DFT results

At the r²SCAN level, CrIn2F5 (Cmcm) shows a total magnetic moment per atom of 0.00 Bohr magnetons per atom.
Experimentally, Pt3Mn (Pm-3m) has a saturation moment per atom of 1.01 μB. At the PBEsol level, L12 Pt3Mn (Pm-3m) shows a total magnetic moment per atom of 1.06 Bohr magnetons per atom.